First-principles data

1. orthorhombic Si4 Ta1 Ti1 (#38), V(Ti)^{×} center, 30-atom cell: PBEsol DOS within ~0.4 eV of EF 0.324 states/eV per atom
2. Ta2NbC3 (I4/mmm), P substituting for C (next to 4 Nb and 2 Ta), 1 in 15: PBEsol DOS within ~0.4 eV of EF 0.335 states/eV per atom
3. trigonal Cd2 Hg1 S2 Se1 (#156), (11-20) slab, 8.4 Å film: PBEsol valence band maximum below the vacuum level 5.7 eV
4. tetragonal In1 N5 Sc2 Y2 (#139), (110) slab, 4.7 Å film: PET-MAD-S 1.6 (machine-learned potential) surface energy 1.1 J m-2
5. rhombohedral Bi3 Pt2 Sb1 (#148), Al(Sb) center, 1 in 4: PBEsol energy of substitution 0.6 eV
6. CoNi2Si6 (Immm), (001) surface, 22.7 Å film: PBEsol calculated bandgap energy 0.0 eV
7. rhombohedral sodium niobium oxide (#161), Li(Na) center, 1 in 8: LDA cell parameter a 5.397 angstrom, c-axis lattice parameter 13.60 angstrom, ⟨dNN⟩ (dopant site, 6-fold coordination) 2.238 angstrom, relative change in volume per atom -0.919 %
8. cubic Ba1 O6 Sr1 Ti1 Zr1 (#216): PBEsol calculated bandgap energy 2.4 eV
9. tetragonal Ag1 In1 Te2 (#113), (100) slab, 7.3 Å film: PBE E_vac − E_CBM 4.3 eV
10. rhombohedral Mo1 Rb4 S3 Se1 (#160): PBE net spin moment 0.2 μ_B/atom
11. trigonal beryllium chloride (BeCl2) (#164), 2D form, 2 layers: PBE+D3(BJ) (remark: doubtful) mean interlayer distance 5.771 angstrom
12. Cu (Fm-3m), Hf substituting for Cu, 1 in 27: PBEsol DOS within ~0.4 eV of EF 0.338 states/eV per atom
13. trigonal Te (P3121), (0001) surface, 4.0 Å film: PBE surface energy 0.4 J m-2
14. rhombohedral cobalt aluminide (CoAl) (#166), (10-10) slab, 4.7 Å film: PBE DOS within ~0.2 eV of EF 0.712 states/eV per atom, spin polarisation of the electronic states near the Fermi level -30.57 %, maximum local spin moment 1.495 Bohr magnetons
15. orthorhombic Ag2 Cl5 Na3 (#71), V(Ag)^{×} center, 30-atom cell: PBE+D3 calculated width of the largest electronic gap close to EF 2.701 eV, calculated HOMO-LUMO gap 0.000 eV
16. rock salt rubidium hydride (#225): GW (G0W0 from PBE) calculated bandgap energy 5.0 eV [experimental value: band gap = 4.91 eV (powder, optical transmission)]
17. tantalum metal (Ta), thin film exposing the (111) face, about 13 Å thick, with Au for the outermost Ta: PBE DOS within ~0.2 eV of EF 1.195 states/eV per atom
18. tetragonal Al1 Cr1 Mo1 (#107), (110) slab, 11.0 Å film: r2SCAN (remark: doubtful) DOS within ~0.2 eV of EF 0.755 states/eV per atom
19. hexagonal titanium monophosphide (TiP) (#194), (11-20) slab, 8.6 Å film: PET-OMat-S (machine-learned potential) surface energy 1.6 J m-2
20. matlockite-type BaFI (#129), (100) slab, 6.9 Å film: RPBE E_vac − E_CBM 1.6 eV
21. zirconium monocarbide (ZrC), thin film exposing the (001) face, about 9 Å thick, with Hf for the outermost Zr: MS2 E_vac − EF 4.1 eV
22. Al5P3As2 (R3m): PET-OMAD-S+D3(BJ) (machine-learned potential) formation enthalpy -0.4 eV per atom
23. rhombohedral Li2 Na2 Se1 Te1 (#160), Zn(Na) center (next to 6 Li, 1 Se and 3 Te), 12.5% Zn: r2SCAN (remark: doubtful) net μ_spin per cell 0.089 Bohr magnetons, maximum local spin moment 0.022 Bohr magnetons
24. trigonal ordered MoSe1.5Te0.5 (#156), Bi(Mo) center (next to 6 Se), 1 in 8: LDA (remark: doubtful) net μ_spin per cell 0.000 Bohr magnetons, maximum local spin moment 0.000 Bohr magnetons
25. orthorhombic Ta1 W1 (#65): PBE DOS within ~0.4 eV of EF 0.729 states/eV per atom
26. Pd5GaAs (P4/mmm), Zn substituting for Ga, 1 in 4: PBEsol DOS within ~0.4 eV of EF 0.212 states/eV per atom
27. MoSeTe (P-3m1): HSE06@PBE calculated lowest direct band-gap energy E_dir 1.768 eV
28. tetragonal In2 Ni1 (#140), Pt(Ni) center, 1 in 8: PET-OMat-S (machine-learned potential) energy of substitution -0.7 eV
29. InAlPAs (P3m1), Si substituting for Al (site 1 of 3), 1 in 9: RPBE (remark: doubtful: it includes the strain energy of another functional's geometry) energy of substitution 1.6 eV
30. hexagonal Co3 Ge2 Si1 Ti3 (#174): r2SCAN net spin moment 0.2 μ_B/atom
31. monoclinic Hf2 Se6 Zr1 (#12), V(Hf)^{×} center, 27-atom cell: PBE+D3(BJ) (remark: doubtful: the cell, or its vacuum, may be too small for this result) net μ_spin per cell 0.388 Bohr magnetons, maximum local spin moment 0.046 Bohr magnetons
32. monoclinic Co1 Ni1 Si4 (#12), (100) slab, 18.5 Å film: PBEsol ⟨dNN⟩ 2.283 angstrom, vertical distance between the film's topmost and bottommost nuclei 16.76 angstrom, shortest interatomic distance 2.248 angstrom